Simulation summary

Within r²SCAN, triclinic Pb₄Rb₂O₇ (No. 2) is found to have a volume of 19 Å³ per atom.
triclinic VBi₂₄Sb₇Te₄₈ (No. 1) was studied in r2SCAN+rVV10 (remark: the magnetic order is undecided), where its net magnetization equals 0.0 μB per atom.
The point defect V_{B}[0] in warwickite MgGaO₄B (B-rich conditions) was studied in r²SCAN, where its E_f equals 9.4 eV.
half-Heusler MnCoSb (F-43m) was studied in r²SCAN, where its computed VBM–CBM gap equals 0.0 eV.
Within r²SCAN, tetragonal Ga₈Co₂Mn (No. 123) is found to have a net magnetization of 0.1 μB per atom.
MgHf3N4 (R-3m) was studied in r²SCAN, where its D_calc equals 11.25 g/cm^3, its energy above the convex hull of competing phases equals 53 meV/atom, its cohesive energy equals 6.82 eV atom⁻¹ and its density of states at the Fermi energy equals 0.20 per eV per atom.
monoclinic CuYTe₂ (No. 10) (start: r²SCAN) was studied in G0W0 from r2SCAN, where its lowest direct Eg^QP (G0W0 from r2SCAN) equals 1.40 eV.
hexagonal Hf₃SiC₂ (No. 194) was studied in r²SCAN, where its elongation of the Wulff shape equals 1.24, its Wulff shape flatness equals 1, its percentage area of the main crystallographic form in the equilibrium habit equals 49 %, its area-weighted mean surface energy from the Wulff construction equals 2.29 J/m^2, its energy of formation for a particle 5 nanometres in size equals -0.682 eV atom⁻¹ and its sphericity of the Wulff shape equals 0.93.
The point defect As_{S} in tetragonal ordered Ge₀.₅Si₀.₅S₂ (No. 82) was studied in the study of a defect (r2SCAN, against HSE06's band edges), where its mid-gap defect formation energy in the most favourable chemical-potential limit equals 1.38 eV.
Within r2SCAN+rVV10, rhombohedral MnLi₂I₆ (No. 148) is found to have a maximum magnetic moment on an individual atom of 3.58 μB, a Js of 0.12 T and an energy of the lowest non-ferromagnetic order relative to the ferromagnetic state of 7 meV per magnetic atom.
Within G0W0 from r2SCAN, Y₂Si₃O₃N₄ melilite is found to have an offset of the lowest direct bandgap above the fundamental bandgap in one-shot GW before excitonic corrections of 0.71 eV.
Within r2SCAN+U, tetragonal V₄SrK₂O₁₂ (No. 125) is found to have a D_calc of 2.94 g/cm^3 and an energy above the convex hull of competing phases of -3 meV/atom.
Ruddlesden-Popper Al₂La₂SrO₇ was studied in a search for surface states (r2SCAN), where its computed in-gap extent of unoccupied surface states below the bulk CBM equals 0.00 eV, its computed energy by which filled surface states extend into the bandgap equals 0.00 eV and its computed portion of the bandgap spanned by surface states equals 0.00 eV.
tetragonal Co₄TaTi₅ (No. 123) was studied in r²SCAN, where its ΔHf equals -0.3 eV atom⁻¹.
Within DD-r2SCANH with spin-orbit coupling, tetragonal ordered Hg₀.₂₅Cd₀.₇₅S (No. 121) is found to have a minimum direct energy gap less the fundamental gap with the dielectric-dependent hybrid DD-r²SCANH of 0.00 eV.
tetragonal PbHg₃Mg₄Si₈P₁₆ (No. 82) was studied in r2SCANh, where its D_calc equals 3.96 g/cm^3 and its energy above the convex hull of competing phases equals 40 meV/atom.
Within r2SCAN+U+rVV10, a (0001)-oriented surface of rhombohedral FeBiO₃ is found to have a γ_surf of 1.3 J/m^2.
α-Zn₂BaAs₂ (No. 62) was studied in HSE06, where its computed VBM–CBM gap equals 0.8 eV. Measurements on Zn2BaAs2 (tetragonal ThCr2Si2-type (beta), I4/mmm) find a band gap of 0.23 eV (ceramic, four-probe dc conductivity).
Within HSE06, LiMgAsO4 (Pnma) is found to have a computed minimum direct band gap of 5.81 eV.
A (213)-oriented surface of tetragonal Zn₃Dy₅ (No. 140) was studied in r²SCAN (remark: perhaps lowered by a distortion), where its γ_surf equals 1.1 J/m^2.
A (110)-oriented surface of orthorhombic AlY₃O₆ (No. 36) was studied in DD-RSH-CAM, as a correction to r2SCAN+rVV10, where its DD-RSH-CAM ionization potential equals 7.02 eV and its electron affinity (EA) from the DD-RSH-CAM hybrid functional equals -0.52 eV.
Within a hydrogen-like model (on r2SCAN's band mass), Sb on Ti's site in Ca3Ti2O7 (Cmc21) (remark: a hydrogen-like estimate) is found to have a depth of the donor charge transition level from the CBM of 0.00 eV and a deepest defect energy level (above the VBM or below the CBM, whichever is closer) of 0.00 eV.
Within r²SCAN, hexagonal ZnNb₄C₂ (No. 194) is found to have a D_calc of 7.61 g/cm^3, a cohesive energy of 6.54 eV atom⁻¹ and a density of states at the Fermi energy of 0.366 per eV per atom.
monoclinic HfPbTl₂Se₄ (No. 15) was studied in r2SCAN+rVV10, where its net magnetization equals 0.0 μB per atom.
Within r²SCAN, a neutral La vacancy in La2ReO5 (I4/m) (La-rich) is found to have an E_f of 10.5 eV.
Hg4TeSeS2 (I-42m) was studied in HSEsol, where its volume equals 28 Å³ per atom.
Within the study of a defect (r2SCAN, against HSE06's band edges), the point defect Co_{Ga} in monoclinic Al₂GaP₃ (No. 9) is found to have a mid-gap defect formation energy in the most favourable chemical-potential limit of 1.54 eV and a defect formation energy E_f (most stable site, EF at mid-gap, growth conditions favoring the defect) of 1.54 eV.
Within r2SCAN+U, orthorhombic CrCoO₄ (No. 63) is found to have a maximum magnetic moment on an individual atom of 2.58 μB, a Js of 0.00 T and an energy of the lowest non-ferromagnetic order relative to the ferromagnetic state of -6 meV per magnetic atom.
A (001)-oriented surface of tetragonal HgMn₂Ti₃ (No. 123) was studied in r²SCAN (remark: on the Ti side of (001), next to Ti), where its DFT-r2SCAN energy of side-by-side H₂ dissociation products equals -1.26 eV and its r²SCAN transition state energy for dissociative chemisorption of H₂ equals -0.03 eV.
Within r2SCAN+rVV10, a (100)-oriented surface of orthorhombic Tm₂BaTe₄ (No. 62) is found to have a γ_surf of 0.6 J/m^2.
Within r2SCAN+rVV10, a (100)-oriented surface of tetragonal CsI₂ (No. 139) is found to have a γ_surf of 0.2 J/m^2.
Within r²SCAN, a (001)-oriented surface of orthorhombic TiPb₁₅O₁₇ (No. 25) is found to have a γ_surf of 0.1 J/m^2.